First-principles data

At the GGA-PBE level, Ta<sub>3</sub>SbO<sub>10</sub> [Pm, #6] (+2.25% uniaxial strain along [010]) shows a volume of 14.4 Å³/atom.
At the SevenNet-0 (machine-learned potential) level, Li<sub>2</sub>BiNbO<sub>6</sub> [P4/m, #83] (at 8 GPa) shows a volume of 11.9 Å³/atom.
According to MACE-MPA-0 (machine-learned potential), VAl<sub>3</sub>O<sub>6</sub> [R3, #146] has a volume of 9.2 Å³/atom.
At the GFN1-xTB (tight binding) level, ZrSi<sub>4</sub>C<sub>5</sub> [P3m1, #156] shows a volume of 12.4 Å³/atom.
At the PET-OMat-S (machine-learned potential) level, LiPd<sub>2</sub>FeO<sub>4</sub> [C2/m, #12] (+1% biaxial strain in the (010) plane) shows a volume of 11.4 Å³/atom.
At the MACE-MPA-0 (machine-learned potential) level, BaSrPdO<sub>3</sub> [Imm2, #44] (at 6 GPa) shows a volume of 15.9 Å³/atom.
According to DFT-LDA, TaW<sub>3</sub>Te<sub>8</sub> [Imm2, #44] has a volume of 24.5 Å³/atom.
According to GGA-PBE, BiTaO4 [P-4m2] has a volume of 12.8 Å³/atom. Measurements on BiTaO4 (Pnna) find a volume of 13.72 Å³/atom (diffraction).
According to r2SCAN+D3(BJ)-ATM, Sn<sub>3</sub>Ge<sub>3</sub>As<sub>8</sub> [R-3m, #166] (at 0.5 GPa) has a volume of 24.0 Å³/atom.
According to optB86b-vdW, Al<sub>2</sub>PAs [P-4m2, #115] (+2.4% biaxial strain in the (001) plane) has a volume of 22.4 Å³/atom.
At the PET-OMat-S (machine-learned potential) level, alpha-NiS [P63/mmc] (-1.2% biaxial strain in the (11-20) plane) shows a volume of 13.2 Å³/atom. Measurements on unstrained NiS (P63/mmc) find a volume of 13.71 Å³/atom (300 K, diffraction).
At the PBEsol+D3(BJ) level, Al [Fm-3m] shows a volume of 15.5 Å³/atom. When it is measured, the volume is 16.60 Å³/atom (diffraction).
According to GGA-PBEsol, GaAl2P2As [Imm2] has a volume of 21.2 Å³/atom.
At the GGA-PBE level, PbZrO<sub>3</sub> [P4mm, #99] (-2.25% biaxial strain in the (001) plane) shows a volume of 14.9 Å³/atom. Experiment gives unstrained PbZrO3 (Pbam) a volume of 14.25 Å³/atom (300 K, diffraction).
At the GGA-PBE level, NiCuAl2 [P4/mmm] (-3% biaxial strain in the (110) plane) shows a volume of 12.2 Å³/atom.
At the rSCAN level, MgSiN<sub>2</sub> [R3m, #160] (-3% biaxial strain in the (0001) plane) shows a volume of 10.2 Å³/atom.